DFT results

Mg₆NO₁₄W₃ (P1), long dopant–dopant distance by hybrid DFT (HSE06) -> calculated largest energy gap near the Fermi level 2.793 eV, calculated E_gap (HOMO-LUMO) 2.793 eV, total spin magnetic moment of the cell 2 μB, largest on-site spin moment 0.681 μB
germanium disulfide (Pc), Br_S defect (site 7 of 12), on 1 of 24 sublattice sites by DFT (r2SCAN) -> calculated largest energy gap near the Fermi level 0.870 eV, calculated E_gap (HOMO-LUMO) 0.513 eV; vs experiment: undoped GeS2 (phase not stated): band gap 3.4 eV
Al₃As₂GaP₂ (Cmm2), Ge_Ga defect, on 1 of 4 sublattice sites by hybrid DFT (HSE06) -> calculated largest energy gap near the Fermi level 1.531 eV, calculated E_gap (HOMO-LUMO) 0.000 eV
calcium stannate (P2₁/c), neutral Snᵢ defect, supercell size: 40 atoms by DD-r²SCANH (remark: doubtful) -> calculated largest energy gap near the Fermi level 2.723 eV; vs experiment: undoped CaSnO3 (Pnma): band gap 4.4 eV (powder, diffuse reflectance)
Be2Zn3Se5 (R3m), neutral Be-on-Zn antisite (site 2 of 3), 40-atom cell by DFT-PBEsol -> calculated largest energy gap near the Fermi level 1.974 eV, calculated E_gap (HOMO-LUMO) 1.974 eV
YGaAl₆N₈ (yttrium gallium aluminum nitride) (P4̄2m) by r²SCAN+D3(BJ)-ATM -> calculated largest energy gap near the Fermi level 3.241 eV, calculated E_gap (HOMO-LUMO) 3.241 eV
C₃Si₂Zr (Pmm2), neutral V_C defect (site 4 of 4), supercell size: 48 atoms by hybrid DFT (HSE06) -> calculated largest energy gap near the Fermi level 0.622 eV, calculated E_gap (HOMO-LUMO) 0.000 eV
breyite (calcium metasilicate) by TPSSh -> calculated largest energy gap near the Fermi level 6.076 eV, calculated E_gap (HOMO-LUMO) 6.076 eV
cubic CsYbBr3 (Pm-3m) by hybrid DFT (HSE06) (remark: doubtful: two programs disagree under PBEsol) -> calculated largest energy gap near the Fermi level 2.915 eV, calculated E_gap (HOMO-LUMO) 2.915 eV
Ag2CO3 (P21/m), Sb substituting for Ag, 1 in 12 by BLYP -> calculated largest energy gap near the Fermi level 0.595 eV, calculated E_gap (HOMO-LUMO) 0.595 eV; vs experiment: undoped Ag2CO3 (monoclinic, P21/m): band gap 2.5 eV
half-Heusler TiPtGe (F-43m), V substituting for Ge, 25% V by DD-RSH-CAM (remark: doubtful) -> calculated largest energy gap near the Fermi level 0.282 eV, calculated E_gap (HOMO-LUMO) 0.000 eV, total spin magnetic moment of the cell 3 μB
Sr₂ScNbO₆ (strontium scandium niobium oxide) (C2/m), N_O defect (5-fold site), on 1 of 24 sublattice sites by hybrid DFT (HSE06) (remark: doubtful) -> calculated largest energy gap near the Fermi level 2.038 eV